ordered Mg0.75Zn0.25O (space group P-43m), (001) biaxial strain, ε = -1% / GGA-PBE / calculated band gap 2.65 eV
Ga3AlIn2N6 (space group P31m) / r²SCAN / lattice constant a 5.699 Å / lattice constant c 5.330 Å / density 6.090 g/cm³ / mean distance to the nearest neighbour 1.949 Å / shortest distance from Ga to its first shell of neighbours 1.940 Å / longest distance from Ga to its first shell of neighbours 2.002 Å
Al3Ga3WO12 (space group R3) / GGA-PBEsol / volume 9.5 Å³ per atom
TiMo (space group R-3m) / GGA-PBEsol / energy of formation 0.17 eV per atom
C15 HfW2 / r²SCAN / energy of formation -0.17 eV per atom
Na3BrI2 (space group P4/mmm) / DFT-LDA (remark: doubtful; without LO-TO splitting) / top optical phonon 214 cm⁻¹
ordered AlSe0.75S0.25 (space group P3m1) / PET-OMAD-S+D3(BJ) (machine-learned potential) / volume 22.6 Å³ per atom
delafossite CuTaN2, ε_[1-100] = -3%, uniaxial / r²SCAN / volume 12.2 Å³ per atom [lab value: unstrained CuTaN2 (R-3m): volume 12.38 Å³/atom (293 K, diffraction)]
Mg3Be3Zn2S8 (space group C2/m) / GLLB-SC / hole mass (harmonic mean over directions) 0.842 m_e
ordered W0.25Mo0.75N (space group P-6m2), ε_[1-100] = +3%, uniaxial / SevenNet-0 (machine-learned potential) / energy relative to the unstrained cell 7.797 meV/atom / uniaxial stress, positive in tension 8.254 GPa
TaNb2P3 (space group Imm2) / GGA-PBEsol / lattice constant a 3.314 Å / lattice constant b 3.315 Å / lattice constant c 33.90 Å / density 8.198 g/cm³ / mean distance to the nearest neighbour 2.516 Å / shortest distance from P to its first shell of neighbours 2.513 Å
ordered In0.5GaAl0.5O3 (space group Cm), ε_[010] = +2%, uniaxial / r²SCAN / calculated smallest direct gap 2.919 eV
Co2BiNO6 (space group Cmcm) / PBE+U / largest spin moment on one atom 2.680 μB
rock-salt MgS (space group Fm-3m) / GGA-PBEsol / volume 17.7 Å³ per atom [lab value: volume 17.61 Å³/atom (diffraction)]
W2CrAlN2 (space group P4mm) / GGA-PBE / density of states within about 0.2 eV of the Fermi level 0.605 states/eV per atom
Hf3ZrO8 (space group Pmm2), +2.25% biaxial strain in the (100) plane / GGA-PBEsol / calculated band gap 4.28 eV
KAgIn2Se4 (space group I-4) / HSEsol / calculated band gap 1.33 eV
ordered NbS1.5Se0.5 (space group P3m1) / vdW-DF-C09 / energy of formation -1.30 eV per atom
VAl3 (space group I4/mmm), on the lattice of NbAl3 / PW91 / calculated band gap 0.00 eV
AlB3Sb4 (space group P-6m2) / HSE / calculated band gap 0.00 eV
Sr2ScNbO6 (space group P4/mmm) / HSE / calculated band gap 1.91 eV
V6BiSb (space group P-6m2) / GGA-PBE / lattice constant a 5.663 Å / lattice constant c 4.604 Å / density 8.265 g/cm³ / mean distance to the nearest neighbour 2.579 Å / shortest distance from Sb to its first shell of neighbours 2.839 Å / longest distance from Sb to its first shell of neighbours 2.933 Å
ordered InP0.25As0.75 (space group Cmm2), (100) biaxial strain, ε = +3.6% / DFT-LDA / energy relative to the unstrained cell 24.21 meV/atom / mean in-plane stress, positive in tension 3.938 GPa
rocksalt CrN (space group Fm-3m) / r²SCAN (remark: not the ground state) / net moment 1.47 μB per atom
CaHfTa2O8 (space group P2), -0.8% uniaxial strain along [001] / GGA-PBE / longest distance from Ta to its first shell of neighbours 2.066 Å / mean transverse strain 0.253 %
rhombohedral CsPbF3 / GGA-PBE / volume 23.4 Å³ per atom [lab value: volume 21.84 Å³/atom (diffraction)]
TaIrCo2 (space group P4/mmm) / GGA-PBEsol / elastic constant C13 205.0 GPa / elastic constant C33 443.9 GPa / elastic constant C44 211.5 GPa / Poisson's ratio (Hill average) 0.264 / longitudinal speed of sound in a polycrystal 5.688 km/s / transverse speed of sound in a polycrystal 3.219 km/s
Cu6SeS5 (space group Cm), (010) biaxial strain, ε = -1.6% / r²SCAN / longest distance from Se to its first shell of neighbours 2.355 Å / strain normal to the (010) plane 1.487 %
NaI (space group Fm-3m) / GW (G₀W₀@LDA) / calculated band gap 5.62 eV [lab value: band gap 5.8 eV]
ordered W0.5Mo0.5STe (space group P-6m2), ε_[0001] = +1%, uniaxial / DFT-LDA / lowest optical phonon at the zone centre (negative if imaginary) 32.52 cm⁻¹
ordered Hf0.75Ti0.25O2 (space group P-4m2) / SCAN (remark: doubtful: it includes the strain energy of another functional's geometry) / energy of formation -3.71 eV per atom
LaMn4Ga8 (space group I4/mmm) / GGA-PBE / density of states within about 0.4 eV of the Fermi level 0.574 states/eV per atom / spin polarisation near the Fermi level -18.71 % / largest spin moment on one atom 2.335 μB